First-principles data

Within AM05, B1 AlN is found to have a cell volume per atom of 8.3 Å3/atom. In experiments on AlN (P63mc), the volume is 10.43 Å³/atom (diffraction).